DFT results

| compound | symmetry | system | theory | remark | result | measured |
|---|---|---|---|---|---|---|
| Co2PdPtCu4 | #99 | - | EAM (force field) | - | lowest zone-center optical phonon frequency (negative if imaginary) 52.33 1/cm | - |
| yttrium disilicate | #11 | - | DFT-PBEsol | - | average volume per atom 12.7 Å^3/atom | volume 12.79 Å³/atom (diffraction) |
| Pd2SeS3 | Pc | -0.8% biaxial strain in the (001) plane | TPSS | - | theoretical E_g 0.00 eV | - |
| AgAl3 | #12 | - | DFT (LDA) | doubtful: the k-mesh, or the interpolation on it, may be too coarse | average DOS within approximately ±0.2 eV of the Fermi level 0.320 states/eV per atom | - |
| tetragonal perovskite barium titanate | - | +3% (100) biaxial strain | DFT-PBEsol | doubtful | hole effective mass (harmonic mean over directions) 1.229 m0 | - |
| alpha-iron | - | - | DFT (LDA) | - | average volume per atom 10.5 Å^3/atom | volume 11.64 Å³/atom (10 K, diffraction) |
| La2RuAlO6 | P4/mmm | - | RPBE | doubtful: it includes the strain energy of another functional's geometry | ΔH_f -2.45 eV atom⁻¹ | - |
| CuPt-ordered Ga0.5Al0.5As | - | +1.5% axial strain in the [0001] direction | DFT-PBE | without LO-TO splitting | ω_max(Γ) 342 1/cm | - |
| tin carbide | #216 | cell parameters taken from TiC | DFT-r2SCAN | - | nearest-neighbor distance averaged over all atoms 2.045 Å; mean bond length between the Sn site and its 4 nearest neighbours 2.045 Å | - |
| Sn2CGe | #8 | - | PET-MAD-S 1.6 (machine-learned potential) | - | Debye temperature from elastic wave velocities 313.1 K | - |
| ordered In0.5Ga0.5S0.125Se0.875 | #6 | -2.4% axial strain in the [010] direction | PBE+D3(BJ) | - | theoretical direct band gap 0.602 eV | - |
| ScBi2FeO6 | R3 | - | SevenNet-l3i5 (machine-learned potential) | - | lowest zone-center optical phonon frequency (negative if imaginary) 79.27 1/cm | - |
| SiO2 | P6222 | - | PBE+D3(BJ) | - | theoretical E_g 5.84 eV | SiO2 (P3121): band gap 8.6 eV (XPS valence edge plus core-level electron energy loss onset) |
| SnGeSe2 | R-3m | +0.5% biaxial strain in the (0001) plane | DFT-PBEsol | - | average volume per atom 23.9 Å^3/atom | - |
| rutile HfO2 | P42/mnm | - | DFT-PBE | - | relative energy E_rel (reference: P21/c structure) 22.18 meV per atom | - |
| hexagonal close-packed thallium | - | +0.5% (0001) biaxial strain | DFT-PBEsol | doubtful: the k-mesh, or the interpolation on it, may be too coarse | average volume per atom 29.5 Å^3/atom | unstrained Tl (P63/mmc): volume 28.57 Å³/atom (297 K, diffraction) |
| Ni | Cmcm | - | DFT (LDA) | - | Fermi-level density of states 1.713 states/eV per atom; average v_F 2.173 10⁵ m/s; DOS spin polarization near E_F -75.53 %; maximum atom-resolved spin moment 0.631 μ_B | Ni (Fm-3m): ordered moment 0.62 μB (for Ni, neutron scattering) |
| ordered Sn0.25Ge0.5Si0.25O2 | #44 | - | DFT (LDA) | - | ΔH_f -2.23 eV atom⁻¹ | - |
| zinc silicon nitride | #160 | - | PET-OMat-S (machine-learned potential) | - | lowest zone-center optical phonon frequency (negative if imaginary) 175.5 1/cm | - |
| CoNi3Si8 | #12 | +1.5% (010) biaxial strain | PW91 | - | average DOS within approximately ±0.4 eV of the Fermi level 0.232 states/eV per atom | - |
| NbVN2 | #25 | +2.25% (001) biaxial strain | DFT-r2SCAN | - | average volume per atom 10.1 Å^3/atom | - |
| SnO2 | C2221 | - | DFT-r2SCAN | - | average volume per atom 22.8 Å^3/atom | SnO2 (P42/mnm): volume 11.97 Å³/atom (diffraction) |
| Zr2WTiSi4 | #6 | - | RPBE | - | average DOS within approximately ±0.2 eV of the Fermi level 0.535 states/eV per atom | - |
| 2H-Si0.5Ge0.5 | - | +3% (0001) biaxial strain | Tersoff (force field) | - | average volume per atom 22.3 Å^3/atom | - |
| Li2TaNbO6 | R3 | at 1.5 GPa | DFT-r2SCAN | - | theoretical direct band gap 4.041 eV | - |
| CuSe | P63mc | - | PET-OMat-S (machine-learned potential) | doubtful: it includes the strain energy of another functional's geometry | relative energy E_rel (reference: P63/mmc structure) 0.58 meV per atom | - |
| ordered Sn0.5Ge0.5C7 | #115 | -1% (001) biaxial strain | DFT-r2SCAN | - | average volume per atom 7.5 Å^3/atom | - |
| CrNbC2 | #123 | - | PET-OMat-S (machine-learned potential) | - | c44 95.48 GPa | - |
| TaAsF | #156 | - | SevenNet-0 (machine-learned potential) | doubtful: it includes the strain energy of another functional's geometry | ΔH_f -1.04 eV atom⁻¹ | - |
| ordered Sn0.75Si0.25C | #215 | +1.6% (001) biaxial strain | SevenNet-l3i5 (machine-learned potential) | - | total energy per atom referenced to zero strain 4.303 meV per atom; average in-plane stress (tensile positive) 2.905 GPa | - |
| ordered SnS1.75Se0.25 | #8 | - | PBE+D3(BJ) | - | a-axis length 13.30 Å; cell length b 3.690 Å; cell parameter along the c axis 12.77 Å; density ρ 4.696 g/cm3; nearest-neighbor distance averaged over all atoms 2.590 Å; conventional unit cell angle β 118.6 degrees | - |
| TaRhCo2 | P4/mmm | - | DFT-PBEsol | - | bulk resistivity × MFP, directional mean 9.622 10⁻¹⁶ Ω m²; ρ_0λ within the basal plane 9.841 10⁻¹⁶ Ω m²; ρ × λ parallel to the c axis 9.213 10⁻¹⁶ Ω m²; Poisson's ratio (Voigt–Reuss–Hill average) 0.268; polycrystalline longitudinal sound velocity 6.015 km s⁻¹; transverse wave speed c_T in a polycrystalline solid 3.386 km s⁻¹ | - |